Calculated properties

r²SCAN, against HSE06's band edges gives Tl on Ge's site in Ge3Si13 (P1) a defect's acceptor level, above the valence-band top of 0.09 eV and a defect's deepest level, from the nearer band edge of 0.09 eV.

r2SCAN predicts that Eu2CuH6 (Fm-3m) has a shear modulus of 41 GPa and a Young's modulus of 100 GPa.

r2SCAN gives AlO₆Sc₃ (Ia-3, #206) a bulk modulus of 190 GPa.

r2SCAN gives the (112) surface of Hf3Tl (I4/mmm) a work function of 4.17 eV.

r²SCAN+rVV10 predicts that BiMgSb (I4/mmm, #139) (nonmagnetic calculation) has a volume of 30.2 Å³ per atom.

HSE06 gives AgInSe₃Zn (C222₁, #20) (carriers: both) a least vertical distance from the electrons' band to the next, near its edge, in HSE06, up to 5 eV of 2.14 eV, a hole mass in HSE06, in the lightest direction of 0.52 mₑ, a hole mass in HSE06, in the heaviest direction of 0.86 mₑ, an assured density-of-states mass of the holes in HSE06 of 0.61 mₑ, a complexity factor of the holes in HSE06 of 0.9 and an assured complexity factor of the holes in HSE06 of 0.9.

r2SCAN predicts that LiZrGe (P4/nmm) has a shear modulus of 55 GPa and a Young's modulus of 135 GPa.

optB86b-vdW predicts that monoclinic AsSi (C2/m, #12) has an energy of formation of -0.07 eV per atom.

band alignment in G0W0 (on r²SCAN's bands) gives the (1 0 0) surface of InSSb (C2/m, #12) an ionisation energy by G0W0 of 5.76 eV and an electron affinity by G0W0 at the most stable face of 4.27 eV.

r2SCAN gives LaB2O4F (Pbca) an energy of formation of -3.22 eV per atom.

r2SCAN predicts that hcp Eu (P6₃/mmc, #194) has a density of 5.91 g/cm³, a cohesive energy of 2.17 eV/atom and a states at Fermi level of 1.593 per eV per atom. Experiment gives Eu (Im-3m) a cohesive energy of 42.4 kcal/mol. Experiment gives Eu (bcc, Im-3m) a density of 5.259 g/cm³ (298 K).

r2SCAN gives O₁₆PtZr₇ (P1, #1) a volume of 11.4 Å³ per atom.

r2SCAN predicts that N₃SiTi₄ (P6₃/mmc, #194) has a density of 4.99 g/cm³, an energy above competing phases of 32 meV/atom, a cohesive energy of 6.34 eV/atom and a states at Fermi level of 0.45 per eV per atom.

HSE06 predicts that SrBi2Ta2O9 (I4/mmm) has a computed least direct gap of 4.14 eV and a computed band gap with spin-orbit coupling of 3.17 eV. Experimentally, SrBi2Ta2O9 (Cmc21) has a band gap of 3.94 eV (photoconductivity).

optB86b-vdW predicts that MoSeS (P-3m1) has a computed band gap of 0.68 eV. As measured, MoSeS (P3m1) has an optical gap of 1.78 eV (film, 1 layer, 0 K, photoluminescence of the neutral exciton).

RPBE gives the (10-10) surface of Nb₃Te₄ (P6₃/m, #176) (slab: large) an adsorption energy of CO by RPBE of -1.96 eV.